First-principles data

At the PBEsol level, Zn₂SSe (P4̄m2) (+1.6% equibiaxial strain in (001)) (remark: without LO-TO splitting) shows an ω_max(Γ) of 306 cm^-1.
According to rVV10, MgTiAuAg (F-43m) has an elastic stiffness coefficient c44 of 64.36 GPa, a polycrystalline Poisson's ratio ν (Hill average) of 0.339, a v_L (polycrystal) of 4.173 km s⁻¹, a v_t (polycrystal) of 2.062 km s⁻¹ and a θ_D from elastic constants of 263.8 K.
According to PET-MAD-S 1.6 (machine-learned potential), moncheite (PtTe₂) has a volume per atom of 26.5 Å3/atom. Experiment gives it a volume of 24.43 Å³/atom (diffraction).
At the PBEsol level, Ta₂FeCoNi₄ (Cmmm) shows a lowest q = 0 optical phonon frequency ν_opt (minus sign if imaginary) of 90.62 cm^-1.
According to HSE06, Ti₂PdB₂ (Cmmm) (remark: without LO-TO splitting) has an ω_max(Γ) of 838 cm^-1.
At the PBEsol level, anti-Ruddlesden–Popper Ca₄Bi₂O (applied [100]–[001] shear of +3%) (remark: doubtful) shows a low-frequency dielectric constant of 33.6.
According to PBEsol, Al₄NPAs₂ (P4̄2m) (+1% equibiaxial strain in (001)) has a lowest q = 0 optical phonon frequency ν_opt (minus sign if imaginary) of 102.9 cm^-1.
According to LDA, Sb₃GaS₃Se₃ (R3) has an electron effective mass of 0.65 m₀.
At the LDA level, FeSi-type PdAl shows a calculated energy band gap of 0.00 eV.
According to WC, AuPd (I41/amd) (remark: doubtful) has an avg. Fermi velocity v_F of 3.203 10⁵ m/s.
According to r2SCAN, La₂TaNbS₈ (C2) (remark: doubtful) has an orientationally averaged effective hole mass (harmonic average) of 0.511 m₀.
At the r²SCAN-L level, WB2 (R-3m) shows an E_form of -0.33 eV atom⁻¹.
According to MS-B86bl, W₃TaSi₂C₆ (P3m1) has an electronic DOS in a window of about ±0.4 eV centered on the Fermi energy of 0.457 states/eV per atom.
At the PBE0 level, K2NiF4-type Ca₂SiO₄ (+1% equibiaxial strain in (100)) shows a calculated smallest direct gap of 7.673 eV, a ΔE vs. the undeformed cell of 2.146 meV/atom and a mean in-plane stress σ_∥ (positive = tensile) of 3.202 GPa.
According to PET-OMat-S (machine-learned potential), GaAl₄P₂As₃ (R3m) has a bulk modulus B_0 of 71 GPa.
At the r2SCAN level, Sr₂PtAuZn₂Si₄ (C222) shows a volumetric mass density of 7.164 g cm⁻³, a mean nearest-neighbor separation of 2.624 Å, a cell parameter a of 6.022 Å, a b-axis lattice constant of 10.35 Å, a c-axis lattice parameter of 6.025 Å and a mean nearest-neighbour (NN) distance of gold for a coordination number of 4 of 2.600 Å.
At the PET-OMAD-S (machine-learned potential) level, Pt3Ag2Cu (P-3m1) shows a volume per atom of 14.9 Å3/atom.
At the r2SCAN level, Ta₃Ga₂ (P4/mbm) (remark: doubtful: it includes the strain energy of another functional's geometry) shows an E_form of -0.36 eV atom⁻¹.
At the SevenNet-l3i5 (machine-learned potential) level, Sc₃Co₂Ga (P4/mmm) shows a lowest q = 0 optical phonon frequency ν_opt (minus sign if imaginary) of 51.10 cm^-1.
According to LDA, Mg₃ZnO₄ (P6̄m2) (-0.75% equibiaxial strain in (0001)) has a volume per atom of 10.8 Å3/atom.
At the r2SCAN level, Sc₃Se₂SF₃ (R32) shows a volume per atom of 15.3 Å3/atom.
At the PBEsol level, Nb3CrMo4 (P4/mmm) shows a lowest q = 0 optical phonon frequency ν_opt (minus sign if imaginary) of 63.14 cm^-1.
At the PBEsol level, Cu₄ZnAl (C2/m) (+1.5% equibiaxial strain in (100)) shows a volume per atom of 12.3 Å3/atom.
According to HSE06, GaAl₂N₃ (Cmc2₁) (lattice fixed to that of InAl₂N₃) has a calculated energy band gap of 3.90 eV. In the lab, GaAl2N3 (alloy, P63mc) shows a band gap of 4.87 eV (film, optical transmittance and reflectance).
According to HSE06, Rb₂TlInO₄ (P2/m) (+2% equibiaxial strain in (010)) has a calculated smallest direct gap of 2.521 eV.
At the PBEsol level, Sr₂Li₂HfSe₅ (C2/m) shows a volume per atom of 23.6 Å3/atom.
According to HSE06, In₂GaNSb₂ (P3m1) (-1.5% equibiaxial strain in (112̄0)) has an electronic DOS in a window of about ±0.2 eV centered on the Fermi energy of 0.122 states/eV per atom.
At the PBEsol level, SrCaO₂ (R3̄m) shows an electron effective mass of 0.52 m₀.
According to PBEsol+DMFT, YFeO₃ (R3̄c) has a calculated energy band gap of 2.88 eV. In the lab, YFeO3 (Pnma) shows a band gap of 2.58 eV.
According to EAM (force field), CoMoCu (P4/nmm) has an elastic stiffness coefficient c44 of 85.07 GPa and a polycrystalline Poisson's ratio ν (Hill average) of 0.327.
At the vdW-DF2 level, Cs₂MoCl₅ (P4/mmm) (remark: not the ground state) shows an E_form of -1.76 eV atom⁻¹.
According to PBEsol, InYAl (P6₃/mmc) (remark: without LO-TO splitting) has an ω_max(Γ) of 296 cm^-1.